Simulation summary

Formula & Symmetry & System & Theory & Remark & Result & experimental value \\
\hline
ZnV2O6 & #5 & uniaxially strained by -3% along [100], zero transverse strain & DD-r²SCANH & - & theoretical smallest direct gap 4.810 eV & unstrained ZnV2O6 (C2/m): smallest direct gap = 2.6 eV (powder, diffuse reflectance) \\
MgZn2HgSe4 & #40 & - & PET-OMAD-S (machine-learned potential) & - & formation energy -0.7 eV per atom & - \\
Zn8S5Se2Te & #156 & biaxially strained by +0.75% in the (0001) plane & DFT (LDA) & - & theoretical band gap 0.2 eV & - \\
MgAg2SiSSe3 & #8 & - & PET-OMat-S (machine-learned potential) & - & lowest optical phonon at the zone centre (negative if imaginary) 37.76 cm⁻¹ & - \\
Y4GaInN6 & #12 & - & MS2 & - & theoretical smallest direct gap 1.612 eV & - \\
Cs2LiMnH6 & P-3m1 & - & CAM-B3LYP & - & theoretical band gap 6.3 eV & - \\
GdLu5N6 & #12 & - & SevenNet-l3i5 (machine-learned potential) & - & formation energy -1.9 eV per atom & - \\
ilmenite NiTiO3 & - & - & DFT-r2SCAN & doubtful & hole mass (harmonic mean over directions) 3.567 m_e & - \\
Hf2GeSiO8 & #82 & - & DFT-r2SCAN & - & volume 10 Å³ per atom & - \\
In2ZnSiO4 & #12 & - & WC & - & theoretical band gap 0.0 eV & - \\
Sn5C4Si & #8 & - & BEEF-vdW & - & theoretical band gap 0.0 eV & - \\
WMoIrCu & #25 & [010] axis strained uniaxially by +1% & PET-OMat-S (machine-learned potential) & - & energy relative to the unstrained cell 1.697 meV/atom; uniaxial stress, positive in tension 3.583 GPa & - \\
C8H6Te2 & P21/c & at 0.5 GPa & rVV10 & - & theoretical band gap 1.6 eV & - \\
Fe7Ni3 & #12 & [001] axis strained uniaxially by +2% & DFT-PBEsol & - & theoretical band gap 0.0 eV & - \\
Y4SnSbS2 & #10 & biaxially strained by -0.8% in the (010) plane & r²SCAN+SOC & - & density of states within about 0.2 eV of the Fermi level 0.284 states/eV per atom & - \\
LiO8 & #8 & - & DFT-r2SCAN & - & theoretical band gap 0.0 eV & - \\
Ta6FeBi2 & #189 & keeping the Zr6FeBi2 lattice & r²SCAN+rVV10 & - & density of states within about 0.2 eV of the Fermi level 1.132 states/eV per atom & - \\
HfTiSe2Te2 & #8 & - & HSE06+D3(BJ) & - & volume 24 Å³ per atom & - \\
NaCuBrI & #156 & - & DFT-PBEsol & without LO-TO splitting & highest zone-center phonon frequency 182 cm⁻¹ & - \\
YAgSe2 & #12 & keeping the YAgS2 lattice & DD-RSH-CAM & - & theoretical band gap 2.3 eV & - \\
Pd8AgAu & P2/m & - & SevenNet-0 (machine-learned potential) & - & volume 16 Å³ per atom & - \\
FeNi7B4 & #35 & - & HSEsol & - & theoretical band gap 0.0 eV & - \\
SrAg2SnSe4 & #121 & - & DFT-r2SCAN & - & density 5.659 g/cm³; mean distance to the nearest neighbour 2.677 Å; lattice constant a 7.308 Å; lattice constant c 8.109 Å; mean distance from the Sr site to its 4 nearest neighbours 3.340 Å & - \\
Ti5Rh3 & #229 & - & DFT-HSE06 & - & formation energy -0.7 eV per atom & - \\
RaAg2SiS4 & #23 & - & DFT-r2SCAN & - & volume 24 Å³ per atom & - \\
FeTeMoO6 & #18 & - & r²SCANh & not the ground state & net magnetic moment 0.4 μB per atom & - \\
Cu2CdSe4 & #88 & - & DFT-r2SCAN & - & density 6.224 g/cm³; mean distance to the nearest neighbour 2.415 Å; lattice constant a 7.060 Å; lattice constant c 11.89 Å; mean distance from the Se site to its 2 nearest neighbours 2.363 Å & - \\
Pb3MgS4 & #123 & biaxially strained by +2% in the (001) plane & DFT-PBEsol & doubtful: the gap is so narrow that the bands may be inverted & hole mass (harmonic mean over directions) 0.105 m_e & - \\
epsilon-Co & #213 & -3.6% equibiaxial strain in (001), other strain components zero & DFT-PBEsol & doubtful & energy relative to the unstrained cell 52.00 meV/atom & - \\
ScSb & #194 & optimized from the NiAs prototype & HISS & - & volume 26 Å³ per atom & ScSb (Fm-3m): volume = 24.87 Å³/atom (diffraction) \\
Au2Cu & Fmmm & I4/mmm order & DFT-r2SCAN & - & density of states within about 0.4 eV of the Fermi level 0.272 states/eV per atom & - \\
Ti4Al2Sn5Ge & #8 & - & PET-OMat-S (machine-learned potential) & - & volume 20 Å³ per atom & - \\